Within SevenNet-0 (machine-learned potential), LuNbS4 (C2/c) is found to have a volume of 21.3 Å³ per atom.
Within DFT (PBEsol), Hf4InGaN2 (P-6m2) is found to have a formation energy of -1.18 eV per atom.
Within PBEsol+DMFT, TiPd2 (I4/mmm) is found to have a largest lasting moment of a d shell in the paramagnet of 0.148 μB, a largest instantaneous moment of a d shell of 1.590 μB and a mass enhancement of the quasiparticles of 1.146.
AgNi4Sn (F-43m) was studied in optB86b-vdW, where its formation energy equals 0.01 eV per atom.
MoP (P-6m2) (+2% biaxial strain in the (11-20) plane, other dimensions held) was studied in r2SCAN+rVV10, where its theoretical band gap equals 0.00 eV. In the lab, unstrained MoP (P-6m2) shows a band gap of 0 eV (a metal, no gap).
K2TlPO4 (Imm2) was studied in r2SCAN+D3(BJ)-ATM, where its volume equals 16.9 Å³ per atom.
Within DFT (r2SCAN), Ba2Zn (Amm2) (on the lattice of Ba2Au) is found to have a theoretical band gap of 0.00 eV.
Within DFT (r2SCAN), Ga5P4Sb (Imm2) (remark: doubtful) is found to have an electron effective mass of 0.30 electron masses.
Within DFT (PBEsol), Rb2BeO2 (I4/mmm) is found to have an elastic Debye temperature of 215.0 K.
Within PET-MAD-S 1.6 (machine-learned potential), Hf2WPd (Cmmm) is found to have a volume of 18.1 Å³ per atom.
ZrSn2S3Se3 (P3m1) (+1.5% uniaxial strain along [11-20], other dimensions held) was studied in HSE06+D3(BJ) (remark: without LO-TO splitting), where its highest zone-center phonon equals 344 cm⁻¹.
CsCl-type KH (Pm-3m) (+2.4% biaxial strain in the (001) plane, other dimensions held) was studied in hybrid DFT (HSE06) (remark: without LO-TO splitting), where its highest zone-center phonon equals 356 cm⁻¹.
Within DFT (r2SCAN), rock-salt SnTe (Fm-3m) (-1.5% uniaxial strain along [001]) is found to have an energy relative to the unstrained cell of 3.421 meV/atom and a uniaxial stress, positive in tension of -2.135 GPa.
K2CdSiSe4 (I-42m) was studied in HSEsol, where its theoretical band gap equals 1.78 eV.
Within PET-MAD-S 1.6 (machine-learned potential), Zr3Pt2 (P-3m1) (remark: doubtful: it relaxed to a cell whose proportions differ from the given one's by over 8%) is found to have an elastic constant C44 of 11.67 GPa and a Poisson's ratio (Hill average) of 0.453.
Sc2SnO (R-3m) was studied in DFT (LDA), where its theoretical band gap equals 0.00 eV.
AgCuHgSnS4 (I-4) (+1.5% biaxial strain in the (100) plane) was studied in hybrid DFT (HSE06), where its theoretical smallest direct gap equals 0.789 eV, its energy relative to the unstrained cell equals 1.787 meV/atom and its mean in-plane stress, positive in tension equals 0.835 GPa.
Sn5SSeTe3 (Cm) was studied in DFT (r2SCAN) (remark: doubtful: the gap is so narrow that the bands may be inverted), where its hole mass (harmonic mean over directions) equals 0.075 m_e.
Within DFT (r2SCAN), HfZrGe2O8 (I-4m2) (+3% biaxial strain in the (100) plane) is found to have a volume of 12.2 Å³ per atom.
HfAg2In (F-43m) was studied in WC, where its density of states within about 0.2 eV of the Fermi level equals 0.503 states/eV per atom and its mean Fermi velocity equals 4.894 10⁵ m/s.
Within hybrid DFT (HSE06), ZnRh2In (Fm-3m) is found to have a lowest optical phonon at the zone centre (negative if imaginary) of 178.0 cm⁻¹.
AuSbO4 (C2/c) was studied in DFT (r2SCAN) (remark: doubtful), where its electron effective mass equals 2.77 electron masses.
Within DFT (PBEsol), BaRhSi2 (R-3m) is found to have a bulk modulus of 88 GPa.
Within DFT (LDA), MgPtPdGe (Pmmm) is found to have a volume of 14.7 Å³ per atom.